{"formula": "FeCoPtNi", "sg": "No. 47", "case": "uniaxial strain ε = +1% along [010]", "xc": "GGA-PBEsol", "total magnetic moment per atom [μ_B/atom]": 1.39, "measured": "unstrained Fe0.25Co0.25Ni0.25Pt0.25 (alloy, Fm-3m): saturation moment per atom 1.456 μB (50 K, isothermal magnetization curve)"}
{"formula": "RbLi2InF6", "sg": "No. 148", "xc": "HSE", "volume per atom [Å^3/atom]": 16.2}
{"formula": "AsSCl", "sg": "No. 2", "xc": "vdW-DF", "CBM effective mass [m₀]": 0.57}
{"formula": "NaPdAu3C6N6", "sg": "No. 149", "case": "at p = 12 GPa", "xc": "GGA-PBEsol", "theoretical band gap E_g [eV]": 0.00}